Computed values

| Formula | Symmetry | System | Theory | Magnetic moment per atom [μB/atom] | experimental value |
|---|---|---|---|---|---|
| tetragonal Ce₂Se₂BrCl | #115 | +1% strain applied along the [001] axis | DFT-r2SCAN | 0.33 | - |
| hexagonal MnCo₃ | #194 | - | GAM | 2.25 | Co0.75Mn0.25 (alloy, Fm-3m): saturation moment per atom 0.5 μB (magnetisation) |